First-principles data

## monoclinic ZrSeS4 in P2/m, #10
DD-RSH-CAM results
computed band gap Eg: 1.33 eV

## delafossite AgAlO2 in R-3m, +0.75% uniaxial strain along [11-20]
DFT-LDA results
remark: doubtful
harmonic average of the effective mass of holes over crystal directions: 1.124 m_0

## CO2 in Pnma, at 2 GPa
HSE06+D3 results
cell volume per atom: 12.9 Å³/atom
experiment: CO2 (Pa-3) at ambient pressure: volume = 14.82 Å³/atom (150 K, diffraction)

## orthorhombic SrCu2SiSe4 in I222, #23
MS2 results
remark: doubtful: it includes the strain energy of another functional's geometry
E_f: -0.71 eV per atom